DFT results

beta-Si3N4 (P63/m), temperature: 300, grain: 20 / r²SCAN / c-axis lattice thermal conductivity at 300 K from the Boltzmann transport equation with r2SCAN: 318.11 W/(m·K) [experiment: thermal conductivity = 180 W/(m K) (along c, 300 K)]
MoAs2Te2 (P3m1), temperature: 300 / r2SCAN+rVV10 / c-axis lattice thermal conductivity at 300 K from the Boltzmann transport equation with r2SCAN: 0.44 W/(m·K)
B3As2P (I-4m2), temperature: 300 / r²SCAN / c-axis lattice thermal conductivity at 300 K from the Boltzmann transport equation with r2SCAN: 209.64 W/(m·K)
Cs4K2Ti2O7 (P21/c), temperature: 300 / r²SCAN / c-axis lattice thermal conductivity at 300 K from the Boltzmann transport equation with r2SCAN: 0.54 W/(m·K)
pyrochlore Y2Ge2O7, temperature: 300 / r²SCAN / c-axis lattice thermal conductivity at 300 K from the Boltzmann transport equation with r2SCAN: 7.67 W/(m·K)
Cs2Li2TiO4 (P-1), temperature: 300 / r²SCAN / c-axis lattice thermal conductivity at 300 K from the Boltzmann transport equation with r2SCAN: 0.82 W/(m·K)
Cu2HgSiTe4 (I-4), temperature: 300 / r²SCAN / c-axis lattice thermal conductivity at 300 K from the Boltzmann transport equation with r2SCAN: 1.62 W/(m·K)
CuZnAuSiTe4 (I-4), temperature: 300 / r2SCAN+rVV10 / c-axis lattice thermal conductivity at 300 K from the Boltzmann transport equation with r2SCAN: 0.82 W/(m·K)
TiAuGa (R3m), temperature: 300 / r²SCAN / c-axis lattice thermal conductivity at 300 K from the Boltzmann transport equation with r2SCAN: 11.42 W/(m·K)
Ge2SiO6 (P42/mnm), temperature: 300, grain: 20 / r²SCAN / c-axis lattice thermal conductivity at 300 K from the Boltzmann transport equation with r2SCAN: 42.00 W/(m·K)
ZnGa2GeN4 (I-42m), temperature: 300, grain: 1 / r²SCAN / c-axis lattice thermal conductivity at 300 K from the Boltzmann transport equation with r2SCAN: 91.94 W/(m·K)
RbBeP (P63/mmc), temperature: 300 / r2SCAN+rVV10 / c-axis lattice thermal conductivity at 300 K from the Boltzmann transport equation with r2SCAN: 5.19 W/(m·K)
BeGaBO4 (R3), temperature: 300 / r²SCAN / c-axis lattice thermal conductivity at 300 K from the Boltzmann transport equation with r2SCAN: 27.13 W/(m·K) / phonon thermal conductivity divided by linear expansion coefficient at 300 K from r2SCAN: 8.64 MW/m
rutile GeO2, temperature: 300 / r²SCAN / c-axis lattice thermal conductivity at 300 K from the Boltzmann transport equation with r2SCAN: 62.24 W/(m·K) [experiment: GeO2 (P42/mnm): thermal conductivity = 52.9 W/(m K) (film, 1100 nm, along c, 300 K, time-domain thermoreflectance)]
La6AgIn3Se14 (P3), temperature: 300 / r²SCAN / c-axis lattice thermal conductivity at 300 K from the Boltzmann transport equation with r2SCAN: 0.61 W/(m·K)
Ag3AuGa4Te8 (P-4), temperature: 300 / r2SCAN+rVV10 / c-axis lattice thermal conductivity at 300 K from the Boltzmann transport equation with r2SCAN: 0.51 W/(m·K)
WMoSe2S2 (P-6m2), temperature: 300 / r2SCAN+rVV10 / c-axis lattice thermal conductivity at 300 K from the Boltzmann transport equation with r2SCAN: 2.60 W/(m·K)
NaPa3O8 (Pm-3m), temperature: 300 / r²SCAN / c-axis lattice thermal conductivity at 300 K from the Boltzmann transport equation with r2SCAN: 7.91 W/(m·K)
Be4GeTe5 (P3m1), temperature: 300 / r2SCAN+rVV10 / c-axis lattice thermal conductivity at 300 K from the Boltzmann transport equation with r2SCAN: 2.35 W/(m·K)
chalcopyrite BeGeP2, temperature: 300 / r²SCAN / c-axis lattice thermal conductivity at 300 K from the Boltzmann transport equation with r2SCAN: 70.06 W/(m·K)
BeGeN2 (P-4m2), temperature: 300 / r2SCAN+rVV10 / c-axis lattice thermal conductivity at 300 K from the Boltzmann transport equation with r2SCAN: 71.84 W/(m·K)
Ra2AuAs (Fm-3m), temperature: 300 / r2SCAN+rVV10 / c-axis lattice thermal conductivity at 300 K from the Boltzmann transport equation with r2SCAN: 1.12 W/(m·K)
MgSe2 (Pnnm), temperature: 300 / r2SCAN+rVV10 / c-axis lattice thermal conductivity at 300 K from the Boltzmann transport equation with r2SCAN: 9.02 W/(m·K)
MgAlPS (R3m), temperature: 300 / r²SCAN / c-axis lattice thermal conductivity at 300 K from the Boltzmann transport equation with r2SCAN: 32.12 W/(m·K)